DFT results

6H-PbI2 (space group P3m1), sheet, 3 layers / HSE06@PBE / calculated bandgap: 2.96 eV; vs experiment: PbI2 (R-3m): band gap = 2.8 eV (film, 2 layers, scanning tunnelling spectroscopy)
ordered Ge₀.₅Si₀.₅O₂ (space group C2) / DFT-r2SCAN / calculated bandgap: 4.46 eV
Zn₂MgO₃ (space group Imm2), (010) surface, 4.8 Å thick film / HSE06@PBE / calculated bandgap: 3.56 eV; vs experiment: Zn2MgO3 (alloy, P63mc): band gap = 3.99 eV (film, optical transmission)
SrSnMoO6 (space group P312), (11-20) surface, 5.3 Å film / HSE06@PBE / calculated bandgap: 3.47 eV
NaInSe2 (space group R-3m), (11-20) surface, 6.0 Å film / HSE06@PBE / calculated bandgap: 1.81 eV
ordered YScHf₀.₅Zr₀.₅O₅ (space group Cm) / DFT-r2SCAN / calculated bandgap: 5.10 eV
RuCo (space group P4/mmm), (110) surface, 10.8 Å thick film / DFT (LDA) / calculated bandgap: 0.00 eV
CdPbS₂ (space group R3̄m), (112̄0) surface, 6.0 Å thick film / HSE06@PBE / calculated bandgap: 1.14 eV